First-principles data

DFT-PBE gives TaAgCo2 (space group P4/mmm) an elastic stiffness c33 of 283.1 GPa, an elastic stiffness c44 of 136.7 GPa, an isotropic Poisson ratio (VRH) of 0.296, a longitudinal sound speed in the polycrystalline material of 5.224 km s⁻¹, a polycrystalline transverse sound velocity of 2.813 km s⁻¹ and an elastic Debye temperature θD of 390.9 K.
DFT-PBEsol predicts that InAl2N2As (space group I-4m2) has an elastic stiffness c33 of 168.7 GPa, an elastic stiffness c44 of 73.43 GPa, an isotropic Poisson ratio (VRH) of 0.323, a HV (empirical estimate) of 7.303 GPa, a longitudinal sound speed in the polycrystalline material of 6.202 km s⁻¹ and a polycrystalline transverse sound velocity of 3.169 km s⁻¹.
Experimentally, unstrained SiO2 (amorphous) has a Poisson's ratio of 0.17 (glass). Experimentally, unstrained SiO2 (amorphous, fused quartz) has a longitudinal speed of sound of 5.96 km/s (isotropic glass). DFT-PBEsol gives β-cristobalite SiO2 (space group I-42d) (+3% biaxial strain in the (001) plane) an elastic stiffness c33 of 74.03 GPa, an elastic stiffness c44 of 17.12 GPa, a strain energy of 3.071 meV/atom, a mean biaxial stress (tension positive) of 1.197 GPa, an isotropic Poisson ratio (VRH) of 0.049 and a longitudinal sound speed in the polycrystalline material of 5.295 km s⁻¹.
DFT-PBEsol predicts that GaAl3N4 (space group P-4m2) (uniaxial strain ε = +3% along [001]) has an elastic stiffness c33 of 300.7 GPa, an elastic stiffness c44 of 165.6 GPa, a strain energy of 5.313 meV/atom, a σ (uniaxial, tension positive) of 5.611 GPa, an isotropic Poisson ratio (VRH) of 0.251 and a longitudinal sound speed in the polycrystalline material of 9.282 km s⁻¹.
Measurements on MgTiO3 (R-3) find a longitudinal speed of sound of 8.38 km/s (ilmenite structure, polycrystal), a transverse speed of sound of 4.49 km/s (ilmenite structure, polycrystal) and a Debye temperature of 687 K (from elastic constants, from the density and sound velocities measured by Liebermann). DFT-PBEsol predicts that ilmenite MgTiO3 has an elastic stiffness c33 of 270.7 GPa, an elastic stiffness c44 of 82.36 GPa, an isotropic Poisson ratio (VRH) of 0.281, a longitudinal sound speed in the polycrystalline material of 8.687 km s⁻¹, a polycrystalline transverse sound velocity of 4.795 km s⁻¹ and an elastic Debye temperature θD of 733.5 K.
DFT-PBEsol predicts that IrO2 (space group P4_2/mnm) has an elastic stiffness c33 of 667.3 GPa, an elastic stiffness c44 of 110.5 GPa and an isotropic Poisson ratio (VRH) of 0.346.
As measured, Al (Fm-3m) has a longitudinal speed of sound of 6.35 km/s (commercial-purity 2S-O) and a transverse speed of sound of 3111 m/s (isotropic, derived from tabulated elastic moduli). As measured, Al (phase not stated) has a Poisson's ratio of 0.35 (298 K, approximate, includes dilute alloys). DFT-PBEsol gives Al (space group I4/mmm) an elastic stiffness c33 of 111.9 GPa, an elastic stiffness c44 of 38.68 GPa, a maximum phonon frequency at Γ (simulation cell) of 320.2 cm^-1, an isotropic Poisson ratio (VRH) of 0.328, a longitudinal sound speed in the polycrystalline material of 6.720 km s⁻¹ and a polycrystalline transverse sound velocity of 3.401 km s⁻¹.
DFT-PBEsol predicts that HfZr2CN2 (space group P3m1) has an elastic stiffness c33 of 456.3 GPa, an elastic stiffness c44 of 196.0 GPa, a Drude ħω_p (rms average over x, y and z) of 7.109 eV, an ωp (basal plane) of 7.214 eV, a ħω_p,c of 6.893 eV and a direction-averaged resistivity scaling figure of merit (ρ0λ) of 8.878 10⁻¹⁶ Ω m².
DFT-PBEsol predicts that W5Nb3 (space group R32) has an elastic stiffness c33 of 324.6 GPa, an elastic stiffness c44 of 118.3 GPa, an isotropic Poisson ratio (VRH) of 0.366, a longitudinal sound speed in the polycrystalline material of 4.923 km s⁻¹, a polycrystalline transverse sound velocity of 2.264 km s⁻¹ and an elastic Debye temperature θD of 297.8 K.
DFT-PBEsol predicts that TaVN (space group P4/nmm) has an elastic stiffness c33 of 495.6 GPa, an elastic stiffness c44 of 130.9 GPa, a Drude ħω_p (rms average over x, y and z) of 5.045 eV, an ωp (basal plane) of 5.764 eV, a ħω_p,c of 3.146 eV and a direction-averaged resistivity scaling figure of merit (ρ0λ) of 11.21 10⁻¹⁶ Ω m².
DFT-PBEsol gives YScN2 (space group P-4m2) (at the lattice parameters of YGaN2) an elastic stiffness c33 of 184.9 GPa, an elastic stiffness c44 of 43.23 GPa, an isotropic Poisson ratio (VRH) of 0.447, a longitudinal sound speed in the polycrystalline material of 6.778 km s⁻¹, a polycrystalline transverse sound velocity of 2.091 km s⁻¹ and an elastic Debye temperature θD of 291.1 K.
DFT-PBEsol gives LiIS3 (space group P6_3) an elastic stiffness c33 of 28.05 GPa, an elastic stiffness c44 of 1.08 GPa and an isotropic Poisson ratio (VRH) of 0.324.
DFT-r2SCAN gives TaNb2C3 (space group P-3m1) an elastic stiffness c33 of 560.9 GPa, an elastic stiffness c44 of 248.1 GPa, a Drude ħω_p (rms average over x, y and z) of 7.126 eV, an ωp (basal plane) of 7.171 eV, a ħω_p,c of 7.036 eV and a direction-averaged resistivity scaling figure of merit (ρ0λ) of 8.154 10⁻¹⁶ Ω m².